First-principles data

Q: What does GW (G0W0 from PBE) give for Ba$_2$NF (P-3m1)?
A: The calculated energy band gap is 2.2 eV.

Task: estimate the SevenNet-l3i5 (machine-learned potential) result for ordered SnHf$_{0.5}$Zr$_{0.5}$O$_3$ (P4/mmm).
Answer: V/N 15 Å^3/atom

Task: estimate the DFT-PBEsol result for ordered Sc$_{0.875}$Al$_{0.125}$N (C2/m) (+1.5% uniaxial strain along [010]).
Answer: energy relative to the unstrained structure 2.970 meV/atom and tension-positive uniaxial stress 5.798 GPa

Q: What does PBEsol+U give for tetragonal barium titanate?
A: The V/N is 13 Å^3/atom.
As measured, BaTiO3 (P4mm) has a volume of 12.86 Å³/atom (diffraction).

Task: estimate the DFT-PBEsol result for hafnium silicate (I-4m2) (remark: without LO-TO splitting).
Answer: highest-frequency Γ mode without LO–TO splitting 803 cm-1
Measurements on HfSiO4 (I41/amd) find a highest zone-centre phonon of 1018 cm⁻¹ (Raman spectroscopy).

Q: What does DFT-PBE give for a 2D form of Pt$_3$Te$_2$ (+2% biaxial strain in its plane) (remark: doubtful)?
A: The D(E) averaged from about 0.2 eV below to about 0.2 eV above E$_F$ is 0.350 states/eV per atom.

Task: estimate the DFT-PBEsol result for zirconium oxysulfide (P2$_1$3) (+1.5% biaxial strain in the (001) plane).
Answer: hole effective mass (harmonic mean over directions) 0.644 m_0, energy relative to the unstrained structure 4.175 meV/atom and mean in-plane stress σ$_∥$ (positive = tensile) 3.050 GPa

Q: What does GW (G0W0 from PBEsol) give for ScTaO4 (Cmmm)?
A: The calculated energy band gap is 4.1 eV.

Task: estimate the DFT-r2SCAN result for ordered In$_{0.625}$Ga$_{0.125}$Al$_{0.25}$As$_{0.75}$Sb$_{0.25}$ (Pm).
Answer: calculated density 5.179 g cm⁻³, average nearest-neighbor distance ⟨d$_{NN}$⟩ 2.580 Å, lattice constant a 7.411 Å, cell parameter along the b axis 4.281 Å, cell length c 14.27 Å and lattice parameter β (conventional cell) 99.97 degrees

Q: What does HSE06@PBE give for MgZn5Se6 (P3m1) (-0.8% biaxial strain in the (10-10) plane)?
A: The calculated energy band gap is 2.7 eV.

Q: What does DFT-PBEsol give for ordered Sc$_{0.25}$In$_{0.25}$Al$_{0.5}$N (P-42m)?
A: The electron effective mass is 0.27 m_0.

Task: estimate the revPBE result for HgCuC$_2$O$_6$ (R-3).
Answer: D(E) averaged from about 0.2 eV below to about 0.2 eV above E$_F$ 0.454 states/eV per atom, spin polarization around the Fermi energy -99.17 % and highest spin moment of any atom 0.571 μB

Task: estimate the DFT-PBE result for Ni$_3$Pd (Fm-3m).
Answer: magnetic moment per atom 0.6 μB/atom
When Ni0.75Pd0.25 (alloy, Fm-3m) is measured, the saturation moment per atom is 0.59 μB.

Task: estimate the mBJ result for AlBSb$_2$ (Pmma) (at 6 GPa).
Answer: calculated energy band gap 0.0 eV

Task: estimate the r²SCAN+rVV10 result for BaVO2S (Pmm2) (spins alternating (010) planes).
Answer: magnetic moment per atom 0.0 μB/atom

Q: What does GLLB-SC give for MgCdZnO3 (P3m1) (-0.75% uniaxial strain along [1-100]) (remark: doubtful)?
A: The hole effective mass (harmonic mean over directions) is 1.366 m_0.

Q: What does DFT (LDA) give for B2NAs (P-6m2) (on the lattice of B2NP)?
A: The calculated lowest direct bandgap is 0.210 eV.

Task: estimate the DFT-PBE result for ZnCdMg$_4$O$_6$ (Cm) (remark: doubtful).
Answer: hole effective mass (harmonic mean over directions) 1.253 m_0

Task: estimate the DFT-PBEsol result for antiperovskite tetracobalt nitride (+2.4% uniaxial strain along [111], other dimensions held).
Answer: magnetic moment per atom 1.2 μB/atom

Q: What does MACE-MPA-0 (machine-learned potential) give for MnFePt$_6$ (P4/mmm)?
A: The bulk modulus K is 238 GPa.

Task: estimate the DFT (LDA) result for NiFe (P4/nmm) (started as P4/nmm).
Answer: D(E) averaged from about 0.2 eV below to about 0.2 eV above E$_F$ 0.962 states/eV per atom, average electron speed at the Fermi level 2.920 10⁵ m/s, spin polarization around the Fermi energy -25.71 % and highest spin moment of any atom 2.389 μB
Experiment gives NiFe (alloy, Fm-3m) an ordered moment of 2.6 μB (for Fe, neutron diffuse scattering).

Task: estimate the r²SCAN+rVV10 result for Ni$_2$CuSn (F-43m) (at 1.5 GPa).
Answer: V/N 13 Å^3/atom
As measured, Ni2CuSn (Fm-3m) at ambient pressure has a volume of 13.05 Å³/atom (diffraction).

Q: What does DFT-r2SCAN give for CdPbZr2S6 (Pmm2)?
A: The V/N is 27 Å^3/atom.

Q: What does MEAM (force field) give for Mn$_2$CoNi (Pmmm)?
A: The bulk modulus K is 173 GPa.

Q: What does DFT-PBEsol give for Ca$_2$YTaF$_{12}$ (C222)?
A: The calculated energy band gap is 4.6 eV.

Q: What does DFT-r2SCAN give for ordered Cd$_{0.875}$Zn$_{0.125}$Se (P3m1) (+2.4% shear strain between [11-20] and [0001])?
A: The electron effective mass is 0.10 m_0.

Task: estimate the DFT-PBE result for WZ aluminum arsenide (+3.6% biaxial strain in the (10-10) plane) (remark: without LO-TO splitting).
Answer: highest-frequency Γ mode without LO–TO splitting 335 cm-1
In the lab, unstrained AlAs (zinc blende, F-43m) shows a highest zone-centre phonon of 363 cm⁻¹ (Raman).

Q: What does DFT-r2SCAN give for Rb$_2$KAsF$_6$ (Fm-3m) (+1.5% shear strain between [001] and [110]) (remark: doubtful)?
A: The electron effective mass is 1.29 m_0.

Task: estimate the revPBE result for Na2ZnSiO4 (Pc).
Answer: electron effective mass 0.43 m_0

Task: estimate the DFT-HSE06 result for Li$_2$VSe$_2$ (P-4m2) (spins alternating (001) planes).
Answer: calculated energy band gap 0.0 eV

Q: What does DFT-r2SCAN give for PtCoIr$_2$O$_6$ (P2/m)?
A: The highest spin moment of any atom is 2.640 μB.

Q: What does GLLB-SC give for a 2D form of indium(I) iodide (-0.5% uniaxial strain in its plane, at right angles to a shortest lattice vector) (remark: doubtful)?
A: The electron effective mass is 0.25 m_0.